According to the study of a defect (r²SCAN, against HSE06's band edges), a Sn_Zr center in ZrTaN3 (zirconium tantalum nitride) in Pnma, no. 62 has a defect formation energy E_f (EF at midgap, most favorable chemical potentials) of 3.18 eV and a ΔHf of the defect at EF = E_VBM + Eg/2 on its energetically preferred site, in its most favorable growth limit of 3.18 eV. According to DD-r²SCANH with spin-orbit coupling, InTaO4 (indium tantalum oxide) in Cmmm, no. 65 has a calculated E_gap of 4.97 eV. According to r²SCANh, PbZn31O16S16 in C2, no. 5 has a formation energy of -1.25 eV per atom. According to r²SCAN+U, Ca3Co16AlO32 in C2 has a K0 of 115 GPa. According to r2SCAN meta-GGA, the FeSi-type RuGe(221) surface (remark: may be polar) has an E_surf of 1.90 J m⁻². According to r²SCAN+rVV10, Sb5Se8 in F-43m has a calculated E_gap of 0.00 eV. At the r2SCAN meta-GGA level, a F_i center in HfZr2N4 (hafnium zirconium nitride) in Cmcm, no. 63 shows a volume change on inserting one F atom of 13.5 Å³ and a change in total magnetization of the cell upon insertion of one F atom of 0.00 μB. According to r²SCAN+rVV10, Sr3Ir intermetallic in P-31m, no. 162 has a K0 of 16 GPa. At the HSE06+D3 level, HgGeTe in P3m1, no. 156 shows a mean atomic volume of 25.9 Å3/atom. According to r2SCAN meta-GGA, Th2Ir2Si in C2/c has a K0 of 142 GPa. At the r²SCAN+rVV10 level, ordered Mg0.8Zn0.2O in C2/m, no. 12 shows a ρ of 4.33 g cm⁻³, an E_hull (compound itself excluded from the hull) of 14 meV/atom and an E_coh per atom of 5.06 eV per atom. According to G0W0 with spin-orbit coupling, Ag2HgGeTeS3 in Cm, no. 8 has a calculated E_gap of 0.83 eV. At the r2SCAN meta-GGA level, Ti16Fe15Sb in Fm-3m shows a formation energy of -0.22 eV per atom. According to G0W0 from r²SCAN, with spin-orbit coupling where it matters, averaged at 300 K, over all directions, high-temperature BaGeO3 (start: r²SCAN, carriers: electrons) has a ⟨me*⟩ (G₀W₀) of 0.38 m₀. According to r2SCAN meta-GGA, the (301) surface plane of KInTe2 (potassium indium telluride) in I4/mcm, no. 140 has an E_surf of 0.27 J m⁻². According to HSE06 hybrid DFT, tetragonal zircon BiVO4 in I4_1/amd, no. 141 has a smallest HSE06 direct gap between the first and second conduction bands near the band edge (up to 5 eV) of 0.34 eV. At the r2SCAN meta-GGA level, Os5ZnGe4 in P4/mmm shows a shear elastic modulus of 49 GPa and an elastic modulus of 138 GPa. According to HSE06 hybrid DFT, AgPt2Se4 (silver platinum selenide) in P2/m, no. 10 has a calculated Eg (direct) of 1.15 eV and a calculated energy gap including spin-orbit interaction of 0.71 eV. According to r²SCAN, for its lowest face, Sc3Fe2Si3 (scandium iron silicide) in Cmcm, no. 63 has an E_surf of 1.32 J m⁻² and a workfunction ϕ of 3.22 eV. According to r²SCAN+rVV10, Pt2SnTe3 (platinum tin telluride) in P-3m1, no. 164 has a K0 of 61 GPa. According to r2SCAN meta-GGA, Sc6TcBi2 intermetallic in P-62m, no. 189 has a ρ of 6.21 g cm⁻³, an E_hull (compound itself excluded from the hull) of -46 meV/atom, an E_coh per atom of 4.44 eV per atom and a density of states at the Fermi level of 0.47 per eV per atom. At the r2SCAN meta-GGA level, La4Cu3O4S4 in I-42m, no. 121 shows a ρ of 5.84 g cm⁻³, an E_hull (compound itself excluded from the hull) of 11 meV/atom, an E_coh per atom of 5.76 eV per atom and a density of states at the Fermi level of 0.43 per eV per atom. According to r2SCAN meta-GGA, MoAlB MAB phase in Cmcm, no. 63 has a net magnetization of 0.00 μB per atom. At the r²SCAN+rVV10 level, RuAuSb6 (ruthenium gold antimonide) in C2/m, no. 12 shows a formation energy of -0.11 eV per atom. According to G0W0 with spin-orbit coupling, ZnInGaO4 in R3m has a calculated E_gap of 3.46 eV. In the lab, ZnInGaO4 (phase not stated) shows a band gap of 3.4 eV. At the HSE06 hybrid DFT level, Cs2PrF5 (cesium praseodymium fluoride) in Pnma, no. 62 (remark: 4f levels left out) shows a calculated Eg (direct) of 8.68 eV. According to r²SCAN+rVV10, by a search for non-collinear orders, NiVTe2 in Pmna has a total magnetization from a noncollinear calculation of 0.00 μB per formula unit. According to r2SCAN meta-GGA, MnPdGe (manganese palladium germanide) in Pnma, no. 62 has a mean atomic volume of 15.5 Å3/atom. As measured, MnPdGe (P-62m) has a volume of 15.17 Å³/atom (diffraction). According to r2SCAN meta-GGA, the (10-11) surface plane of Ag3In2 intermetallic in P-3m1, no. 164 has a workfunction of 4.18 eV. At the r2SCAN meta-GGA level, the (111) surface plane of ZrZnGa2 intermetallic in P4/mmm, no. 123 shows an E_surf of 1.29 J m⁻². According to HSE06+D3, Ga4Se3S in P-6m2 has a calculated Eg (direct) of 1.91 eV, a calculated energy gap including spin-orbit interaction of 1.82 eV, a ρ of 4.97 g cm⁻³ and an E_hull (compound itself excluded from the hull) of 4 meV/atom. According to r²SCAN, against HSE06's band edges, a S_i center in Hf7SiO16 in P1, no. 1 has a donor ionization energy of 3.66 eV, an acceptor energy level EA measured from the top of the valence band of 2.98 eV and a distance of the deepest charge transition level from the closer band edge of 2.98 eV.